When the (11-20) surface of In2CO (space group P-6m2) (3.9 Å film) is calculated with DFT (PBEsol), the theoretical band gap is 0.2 eV.

We ran DFT (PBEsol) on a (001) slab of orthorhombic C1 N2 Ti3 (space group Immm) (t$_{film}$ = 4.5 Å) and found that its theoretical band gap is 0.0 eV.

We ran HSEsol on monoclinic In2 Te4 Zn1 (space group C2) and found that its theoretical band gap is 1.6 eV. Experimentally, In2 Te4 Zn1 (phase not stated) has a band gap of 1.35 eV (300 K, indirect, unpolarized reflection).

We ran optB86b-vdW on a (010) slab of orthorhombic Cd3 S2 Se1 (space group Imm2) (t$_{film}$ = 6.3 Å) and found that its theoretical band gap is 1.4 eV.

When the (001) surface of Mo4GaS8 (space group F-43m) (14.5 Å film) is calculated with r2SCAN+D3(BJ)-ATM, the theoretical band gap is 0.0 eV.

When a (010) slab of orthorhombic Ag$_2$SO$_4$ (space group Fddd) (t$_{film}$ = 14.2 Å) is calculated with DFT-LDA, the theoretical band gap is 1.2 eV. Measurements on bulk Ag2SO4 (orthorhombic, Fddd) find a band gap of 3.86 eV (powder, 300 K, UV-vis-NIR diffuse reflectance).

When a (11-20) slab of trigonal Au1 S2 Y1 (space group P3m1) (t$_{film}$ = 11.0 Å) is calculated with PBEsol0 (remark: doubtful: the cells may differ in a second way, such as a distortion that only some of them made, so their differences needn't come from the stated change), the theoretical band gap is 2.2 eV.

We ran RPBE on a (10-11) slab of trigonal Cu2 Hf1 P2 (space group P-3m1) (t$_{film}$ = 8.6 Å) and found that its theoretical band gap is 0.0 eV.